{"compound": "Ni2TiO4", "space_group": "Fd-3m", "system": "(110)-oriented surface", "method": "r2SCAN", "γ_surf [J/m²]": 1.53}
{"compound": "AgCu2TaS4", "space_group": "P-42m", "system": "(100)-oriented surface", "method": "r2SCAN", "γ_surf [J/m²]": 0.46}
{"compound": "Li4GaGe", "space_group": "P6/mmm", "method": "r2SCAN", "magnetic moment [Bohr magnetons per atom]": 0.00}
{"compound": "Ho2Cu2Zn", "space_group": "P4/mbm", "method": "r2SCAN", "ΔEf [eV/atom]": -0.29}
{"compound": "cubic perovskite CsCaF3", "space_group": "Pm-3m", "method": "HSE06", "theoretical min. direct gap [eV]": 9.35}
{"compound": "Ni28Si42N", "space_group": "P1", "system": "treated as non-magnetic", "method": "r2SCAN", "ΔEf [eV/atom]": -0.36}
{"compound": "ScGe", "space_group": "Cmcm", "method": "r2SCAN", "magnetic moment [Bohr magnetons per atom]": 0.00}
{"compound": "TiIr3Al2", "space_group": "P-3m1", "method": "r2SCAN", "remark": "the magnetic order is undecided", "magnetic moment [Bohr magnetons per atom]": 0.16}
{"compound": "LuMn6Ge6", "space_group": "P6/mmm", "method": "r2SCAN", "V/N [Å3/atom]": 14.4, "experiment": "volume = 14.69 Å³/atom (diffraction)"}
{"compound": "CaSnO3", "space_group": "Pnma", "method": "the study of doping limits (r2SCAN, against HSE06's band edges)", "E_CBM − E_pin for n-type doping [eV]": -0.32, "p-type dopability limit above the valence band edge [eV]": 1.48, "lower of the n-type and p-type doping limits [eV]": -0.32}
{"compound": "MoTe2", "space_group": "Pmn21", "system": "no spin", "method": "r2SCAN", "V/N [Å3/atom]": 27.6, "experiment": "MoTe2 (P63/mmc): volume = 24.96 Å³/atom (diffraction)"}
{"compound": "Rb2PtTe2", "space_group": "Immm", "method": "HSE06", "theoretical min. direct gap [eV]": 2.30}
{"compound": "Ti3Si", "space_group": "Cmcm", "system": "Va_Ti^0, Ti-rich chemical potentials", "method": "PBEsol", "defect formation enthalpy ΔHf [eV]": 2.70}
{"compound": "MgHgSn2As4", "space_group": "I-4", "system": "(114)-oriented surface", "method": "r2SCAN+rVV10", "γ_surf [J/m²]": 0.72}
{"compound": "SrSnO2", "space_group": "P21/m", "method": "rev-vdW-DF2", "V/N [Å3/atom]": 18.7}
{"compound": "PbSn2Te3", "space_group": "P-3m1", "method": "r2SCAN+rVV10", "ΔEf [eV/atom]": -0.35}
{"compound": "HgMnTeO6", "space_group": "P312", "method": "HSE06", "theoretical min. direct gap [eV]": 3.15, "mass density [g cm⁻³]": 7.19, "E_hull (compound itself excluded from the hull) [meV/atom]": -28}
{"compound": "NbP", "space_group": "I41md", "system": "(112) surface", "method": "r2SCAN", "γ_surf [J/m²]": 2.21}
{"compound": "Sc9In3O2", "space_group": "P-3m1", "method": "r2SCAN", "B0 [GPa]": 88}
{"compound": "MgGa2Te4", "space_group": "I-4", "method": "evGW0", "theoretical band gap Eg [eV]": 2.69}
{"compound": "Li2NiSi", "space_group": "F-43m", "method": "r2SCAN", "mass density [g cm⁻³]": 3.67, "E_hull (compound itself excluded from the hull) [meV/atom]": 44, "E_coh [eV/atom]": 3.46, "electronic DOS g(EF) [per eV per atom]": 0.40}
{"compound": "Ag8Cd16Al7SbS32", "space_group": "I-42m", "method": "r2SCAN", "minimum directional electron effective mass [mₑ]": 0.27, "electron effective mass in the heaviest direction [mₑ]": 0.27, "splitting between the lowest and next conduction bands at the conduction band minimum [eV]": 0.88, "closest approach in energy of the next band to the lowest conduction band in the vicinity of the CBM [eV]": 0.80, "energy separation between the CBM and the opposite-spin conduction band edge [eV]": 0.00, "smallest principal effective mass of holes [mₑ]": 3.64}
{"compound": "NiPd3Si4", "space_group": "P21/m", "system": "(012)-oriented surface", "method": "RPBE", "hydrogen adsorption energy calculated with the RPBE functional [eV]": -0.508, "CO adsorption energy using the revised PBE functional of Hammer, Hansen and Nørskov [eV]": -0.55, "E_ads(H) − E_ads(CO) (RPBE) [eV]": 0.04}
{"compound": "SrTcP", "space_group": "P4/nmm", "method": "r2SCAN+rVV10", "remark": "the magnetic order is undecided", "magnetic moment [Bohr magnetons per atom]": 0.16}